DFT results

Crystal	Space group	System	Method	Remark	Result	experimental value
Cs3Rb3Bi2	-	(11-20) film, about 10 Å thick, with K for the outermost Cs	DFT (PBEsol)	-	work function φ 2.59 eV	-
Y8Ge5Sn	I-4	-	vdW-DF-cx	-	density of electronic states g(E) within roughly 0.4 eV on either side of the Fermi level 0.451 states/eV per atom	-
VTeSe<sub>4</sub>	C2/m, No. 12	nanosheet, layer count 3	rVV10	-	average nearest-neighbor distance 2.606 Å; thickness t measured between outermost atomic centres 15.21 Å; mean layer spacing 6.027 Å	-
RuO<sub>2</sub>	C2/m, No. 12	F<sub>O</sub> defect (site 1 of 3), 1 out of 24	r2SCAN+rVV10	doubtful: it includes the strain energy of another functional's geometry	substitutional energy -0.49 eV	-
SnW2MoS8	P-6m2	Nb substituting for Mo, 1 in 4	GFN1-xTB (tight binding)	-	calculated E<sub>gap</sub> (HOMO-LUMO) 0.000 eV	-
Ra<sub>2</sub>MgF<sub>6</sub>	I4/mmm, No. 139	-	HSE06 hybrid DFT	-	calculated lowest direct bandgap 8.555 eV	-
Mg<sub>3</sub>ZnO<sub>4</sub>	R3m, No. 160	Ag<sub>Mg</sub> defect (site 2 of 6), 5.56% Ag substitution	r2SCAN meta-GGA	-	a 2.986 Å; length of lattice vector c 59.67 Å; ⟨d<sub>NN</sub>⟩ (dopant site, 6-fold coordination) 2.277 Å; lattice volume change on a per-atom basis 1.450 %	-
AgHg<sub>2</sub>AlTe<sub>4</sub>	I-42m, No. 121	Pt<sub>Ag</sub> defect, 1 out of 4	HSE06 hybrid DFT	doubtful: it includes the strain energy of another functional's geometry	substitutional energy 1.03 eV	-
LiI	Fm-3m	(110) surface, 4.2 Å film	DFT-LDA	doubtful: it includes the strain energy of another functional's geometry	surface formation energy 0.23 J m-2	-
Mg<sub>2</sub>Au<sub>2</sub>Ag	P4/mbm, No. 127	Li<sub>Ag</sub> defect, 1 out of 8	DFT-LDA	-	density of electronic states g(E) within roughly 0.4 eV on either side of the Fermi level 0.301 states/eV per atom	-
Cu5Si2S7	C2	neutral N interstitial, 28-atom cell	r2SCAN meta-GGA	-	largest displacement of a host atom 0.718 Å	-
W<sub>2</sub>C	P-31m, No. 162	Sb<sub>W</sub> defect, 1 out of 18	r2SCAN+D3(BJ)-ATM	-	density of electronic states g(E) within roughly 0.4 eV on either side of the Fermi level 0.487 states/eV per atom	-
Ni<sub>2</sub>CuAl<sub>2</sub>	P3m1, No. 156	(11-20) facet, slab thickness = 5.9 Å	r2SCAN meta-GGA	-	work function φ 4.68 eV	-
SnO<sub>2</sub>	Pnma, No. 62	(001) facet, slab thickness = 11.3 Å	HSE06 hybrid DFT	-	ionization potential 9.32 eV	SnO2 (rutile, P42/mnm): ionisation energy 8.5 eV
Fr<sub>2</sub>AsCl<sub>5</sub>	I4mm, No. 107	V<sub>Cl</sub><sup>0</sup> defect (site 1 of 2), supercell of 32 atoms	HSE06 hybrid DFT	-	calculated largest gap near E<sub>F</sub> 2.442 eV; calculated E<sub>gap</sub> (HOMO-LUMO) 2.442 eV; net spin magnetic moment per cell 1 Bohr magnetons; largest local magnetic moment (spin contribution) 0.422 Bohr magnetons	-
TaCoAl<sub>2</sub>	P4/mmm, No. 123	(110) facet, slab thickness = 8.0 Å	DFT (PBEsol)	-	work function φ 4.48 eV	-